DFT results

vdW-DF2 predicts that BaCaMg in Imma has an energy of formation of -0.10 eV per atom.

G0W0+BSE predicts that Ga1 In1 O4 Zn1 in R3m, rhombohedral has a refractive index at 589 nm with excitons of 2.037.

MACE-MPA-0 (machine-learned potential) gives InAlBP3 in P3m1 a lowest optical phonon at the zone centre (negative if imaginary) of 61.34 cm⁻¹.

DD-RSH-CAM gives Al1 As1 Ga2 Sb2 in Imm2, orthorhombic a calculated band gap of 1.22 eV.

HSEsol gives N2 Zr3 in R-3m, rhombohedral (-2.4% [1-100] uniaxial strain) a calculated band gap of 0.00 eV.

When As2Te3 (C2/m) is measured, the volume is 28.35 Å³/atom (300 K, diffraction). CHGNet 0.3.0+D3(BJ) (machine-learned potential) gives β-As2Te3 in R-3m, rhombohedral a volume of 26.9 Å³ per atom.

SevenNet-l3i5 (machine-learned potential) gives Mg1 O5 Sn1 Zn3 in Imm2, orthorhombic an energy of formation of -1.53 eV per atom.

HSE06 gives As4 Ca1 Sr7 in R3m, rhombohedral a calculated band gap of 0.00 eV.

Experiment gives P1 Si1 (Cmc21) at ambient pressure a volume of 20.64 Å³/atom (293 K, diffraction). PET-MAD-S 1.6+D3(BJ) (machine-learned potential) gives P1 Si1 in R3m, rhombohedral (at 1 GPa) a volume of 19.6 Å³ per atom.

SevenNet-0 (machine-learned potential) gives CuPt-type InAlP2 (at 4 GPa) a volume of 22.3 Å³ per atom.

TM predicts that Au1 Ir2 Y3 in P4/mmm, tetragonal has an energy of formation of -0.73 eV per atom.

PET-OMat-S (machine-learned potential) gives Ge1 Ni2 Zn2 in P-3m1, trigonal an energy of formation of -0.23 eV per atom.